Computed values

1. triiron silicide (space group Fm-3m, No. 225): PBE0 rigidity modulus μ of the isotropic aggregate 83.9 GPa, isotropic Young's modulus 205 GPa, ν (polycrystalline) 0.223 [experiment: shear modulus 88 GPa (experimental value quoted from Rausch and Kayser), Young's modulus 203.07 GPa]
2. β-NaFeO2-type lithium gallium diselenide, structure relaxed at the r²SCAN level: G₀W₀@r²SCAN calculated smallest direct gap 3.81 eV [experiment: band gap 3.3 eV (powder, diffuse reflectance)]
3. CsGeB3O7 (space group Pna21, No. 33): r²SCAN+D4 mean atomic volume 13.6 Å^3/atom [experiment: volume 13.69 Å³/atom (293 K, diffraction)]
4. Na2IrO3 (space group C2/m): HSEsol heat of formation -1.27 eV per atom
5. galaxite (manganese(II) aluminate): PBE+U B0 178 GPa [experiment: bulk modulus 200 GPa (single crystal, Brillouin scattering)]
6. rhombohedral Bi2Te3 (space group R-3m): r²SCAN+D4 (remark: the highest of several in any direction) longitudinal-optical (LO) phonon frequency at the Brillouin zone center 144 cm-1
7. chromium heminitride (space group P-31m, No. 162): vdW-DF3-opt2 spin moment per Cr atom 0.00 μ_B
8. CoF2 (space group P42/mnm): vdW-DF2 elastic constant C33 177 GPa, elastic constant C44 32.3 GPa, elastic constant C66 76.1 GPa
9. zinc-blende gallium(III) antimonide (space group F-43m, No. 216): HSEsol zone-center TO phonon frequency 232 cm-1 [experiment: zone-centre TO phonon 230 cm⁻¹ (zincblende)]
10. cubic sodium chlorate: RPBE B0 17 GPa [experiment: bulk modulus 25.6 GPa (298 K, adiabatic)]
11. C15 NbCr2 (space group Fd-3m): SCAN rigidity modulus μ of the isotropic aggregate 53.1 GPa, isotropic Young's modulus 149 GPa, ν (polycrystalline) 0.400, elastic constant C11 300 GPa, elastic constant C12 222 GPa, elastic constant C13 222 GPa [experiment: shear modulus 79.6 GPa (experiment quoted from Chu et al. 1995), Young's modulus 214.1 GPa (experiment quoted from Chu et al. 1995), Poisson's ratio 0.34 (experiment quoted from Chu et al. 1995)]
12. ZnCr2Se4 (space group Fd-3m): r²SCAN0 calculated smallest direct gap 2.40 eV [experiment: optical gap 1.3 eV (spinel, 298 K)]
13. manganomanganic oxide (space group I41/amd, No. 141): r²SCAN+D3 (remark: D3 may have made this false; the highest polar mode's) zone-center TO phonon frequency 595 cm-1
14. alpha-calcium difluoride: OFR2 zone-center TO phonon frequency 258 cm-1 [experiment: zone-centre TO phonon 270 cm⁻¹]
15. Hg3AsS4Cl (space group P63mc): DFT-HSE06 unit cell dimension a 7.504 Å, c-axis length 9.568 Å [experiment: a = 7.451, c = 9.003 Å (hexagonal)]
16. Li3NiCoMnO6 (space group C2): LAK calculated smallest direct gap 1.87 eV
17. half-Heusler HfPtSn: r²SCAN+D3 heat of formation -1.09 eV per atom
18. rhenium tetraboride (space group P63/mmc, No. 194): optB88-vdW rigidity modulus μ of the isotropic aggregate 211 GPa, isotropic Young's modulus 513 GPa, ν (polycrystalline) 0.218, elastic constant C11 555 GPa, elastic constant C12 119 GPa, elastic constant C13 122 GPa
19. KAg2SbS4 (space group I-42m, No. 121), cell and ions relaxed in r2SCAN+rVV10: r²SCAN0 calculated smallest direct gap 2.95 eV
20. RbSc(SeO3)2 (space group P63mc), on the r2SCAN structure: HISS calculated smallest direct gap 6.78 eV [experiment: optical gap 4.9 eV (298 K, UV-vis diffuse reflectance)]
21. rutile ZnF2 (space group P42/mnm): DFT-HSE06 unit cell dimension a 4.740 Å, c-axis length 3.143 Å [experiment: a = 4.72, c = 3.14 Å (rutile)]
22. orthorhombic germanium(II) selenide: RPBE (remark: it relaxed far from the starting structure) static dielectric constant ε0 9.0
23. jalpaite (Ag3CuS2): rVV10 mean atomic volume 19.0 Å^3/atom [experiment: volume 18.41 Å³/atom (diffraction)]
24. ZrIrSn (space group P-62c, No. 190): r²SCAN+D4 unit cell dimension a 7.328 Å, c-axis length 7.380 Å [experiment: a = 7.321, c = 7.322 Å (single crystal, single-crystal X-ray diffraction)]
25. hcp scandium: rev-vdW-DF2 spin moment per Sc atom 0.00 μ_B
26. MoI2 (space group Cmce): HSE06+D3 unit cell dimension a 15.235 Å, lattice parameter b 12.368 Å, c-axis length 12.351 Å [experiment: a = 15.803, b = 12.562, c = 12.562 Å (diffraction, on the paper's own axes)]
27. BaSn2S5 (space group Pccn, No. 56): optB88-vdW calculated E_gap 1.36 eV [experiment: BaSn2S5 (orthorhombic): band gap 2.35 eV (single crystal, approximate value)]
28. Cs2SO4 (space group Pnma): LAK calculated E_gap 5.97 eV
29. monocalcium dialuminate (space group C2/c, No. 15): HSEsol calculated E_gap 5.86 eV
30. BaLa2In2S7 (space group Pbam, No. 55): DFT-HSE06 mean atomic volume 24.7 Å^3/atom
31. Heusler Co2TiAl (space group Fm-3m): r²SCAN+D4 mean atomic volume 12.2 Å^3/atom
32. lithium strontium hexafluoroaluminate (LiSAF): RPBE unit cell dimension a 5.259 Å, c-axis length 10.486 Å [experiment: a = 5.084, c = 10.21 Å (LiCaAlF6 type)]